trigonal CdHgS2 in P3m1, No. 156 | PBEsol | volume: 25.1 Å³/atom
orthorhombic SnSi5Ge10 in Imm2, No. 44 | PET-OMat-S (machine-learned potential) | volume: 23.4 Å³/atom
ZnTeO4 in Pnma | PBE | volume: 14.1 Å³/atom
orthorhombic NiPdSi in Amm2, No. 38 | r²SCAN | volume: 12.8 Å³/atom
tetragonal HfZr2WO8 in P-4m2, No. 115 | PET-OMat-S (machine-learned potential) | volume: 11.2 Å³/atom
monoclinic Ti3VO8 in Cm, No. 8 | PBEsol | volume: 11.6 Å³/atom
SnSi5 in P3m1 | MACE-MPA-0 (machine-learned potential) | volume: 22.8 Å³/atom
cubic AcH2 (actinium dihydride) in Fm-3m, No. 225 | PBEsol | volume: 16.6 Å³/atom
orthorhombic Cs2Y2Hg2SeS5 in Amm2, No. 38 | vdW-DF-cx | volume: 28.2 Å³/atom
beta-antimony(III,V) oxide | PBEsol | volume: 12.8 Å³/atom; vs experimental value: volume 12.66 Å³/atom (diffraction)
monoclinic Zr2O2STe in P21, No. 4 | MACE-MPA-0 (machine-learned potential) | volume: 16.8 Å³/atom
cubic Nb6AlGa in Pm-3, No. 200 | LDA | volume: 16.5 Å³/atom
monoclinic TaNb5W6 in Cm, No. 8 | PBE | volume: 17.0 Å³/atom
monoclinic Mg10Al3In in Cm, No. 8 | PBE | volume: 22.0 Å³/atom
trigonal CoNi2Al3 in P-3m1, No. 164 | PET-OMat-S (machine-learned potential) | volume: 11.9 Å³/atom
orthorhombic B3As2N in Cmc21, No. 36 | PBEsol | volume: 10.5 Å³/atom
orthorhombic HfO2 (hafnium dioxide) in P21212, No. 18 | PBEsol | volume: 10.6 Å³/atom; vs experimental value: HfO2 (P21/c): volume 11.53 Å³/atom (diffraction)
tetragonal FeCoNi in I4mm, No. 107 | EAM (force field) | volume: 11.2 Å³/atom
CuGaIBr3 in Cm | PBE+D3(BJ) | volume: 26.7 Å³/atom
rhombohedral YLu3O6 in R3, No. 146 | PBEsol | volume: 13.6 Å³/atom
orthorhombic In2Ga2PAs3 in Pmm2, No. 25 | PBEsol | volume: 24.6 Å³/atom
tetragonal YScCu2 in P4/mmm, No. 123 | PBEsol | volume: 18.3 Å³/atom
trigonal TiS2 (titanium disulphide) in P-3m1, No. 164 | LDA | volume: 17.4 Å³/atom; vs experimental value: volume 19.14 Å³/atom (diffraction)
orthorhombic WMo2 in Fmmm, No. 69 | PBEsol | volume: 15.4 Å³/atom
monoclinic Ga2InN3 in P21/m, No. 11 | PET-OMat-S (machine-learned potential) | volume: 13.0 Å³/atom
ZnCd3Te4 in P-43m | bond-order (force field) | volume: 32.3 Å³/atom
rhombohedral YGaO3 in R-3c, No. 167 | PW91 | volume: 11.4 Å³/atom
SnP in I4mm | PBEsol | volume: 21.6 Å³/atom
Ta3Nb4VC5N3 in Cm | r²SCAN | volume: 11.0 Å³/atom
cubic Ca2OsH6 in Fm-3m, No. 225 | PET-MAD-S 1.6 (machine-learned potential) | volume: 10.4 Å³/atom
CuAu-ordered GaAlN2 | WC | volume: 11.2 Å³/atom
monoclinic HfZrO4 (hafnium zirconate) in Pc, No. 7 | r²SCAN | volume: 11.2 Å³/atom